Simulation summary

cesium aluminum chloride (CsAlCl4) in I4/mcm, No. 140 by r2SCAN+rVV10 -> formation energy per atom -2.09 eV per atom
Os<sub>2</sub>Si<sub>3</sub>Y<sub>3</sub> in Cmcm, no. 63 by r2SCAN meta-GGA -> formation energy per atom -0.84 eV per atom
Gd2OsO7 in Cmcm by r2SCAN meta-GGA -> formation energy per atom -2.36 eV per atom
MnNaO<sub>4</sub> in Imma, no. 74 by r2SCAN meta-GGA -> formation energy per atom -1.47 eV per atom
Ag<sub>2</sub>Cs<sub>2</sub>SnTe<sub>4</sub> in Ibam, no. 72 by r2SCAN+rVV10 -> formation energy per atom -0.64 eV per atom
BaMn<sub>3</sub>O<sub>9</sub>Sr<sub>2</sub> in P4/mmm, no. 123 by r2SCAN+U -> formation energy per atom -2.47 eV per atom
IrSb<sub>2</sub> in Pa-3, no. 205 by DFT (PBE) -> formation energy per atom -0.22 eV per atom
tavorite FFeO<sub>4</sub>S in C2/c, no. 15 by r2SCAN+U+rVV10 -> formation energy per atom -1.79 eV per atom
F<sub>4</sub>LiMn in C2/c, no. 15 by r2SCAN+U+rVV10 -> formation energy per atom -2.90 eV per atom
KYTe2 in R-3m by HSE06 hybrid DFT -> formation energy per atom -1.62 eV per atom
GeS<sub>2</sub> in P4<sub>2</sub>/nmc, no. 137 by rev-vdW-DF2 -> formation energy per atom -0.32 eV per atom; vs experiment: GeS2 (P21/c): formation enthalpy = -0.431 eV per atom (at 298 K, by fluorine bomb calorimetry)
α-La<sub>2</sub>S<sub>3</sub> by DFT (PBE) -> formation energy per atom -2.20 eV per atom; vs experiment: formation enthalpy = -1287 kJ/mol (orthorhombic)
ZrCo3B2 in R-3m by DFT (PBE) -> formation energy per atom -0.58 eV per atom
AlBeS<sub>4</sub>Sc in P2<sub>1</sub>/c, no. 14 by r2SCANh -> formation energy per atom -1.60 eV per atom
Te2S3Br2 in C2 by r2SCAN+D4 -> formation energy per atom 0.03 eV per atom
Be<sub>4</sub>I<sub>6</sub>O in R3, no. 146 by r2SCAN+rVV10 -> formation energy per atom -0.94 eV per atom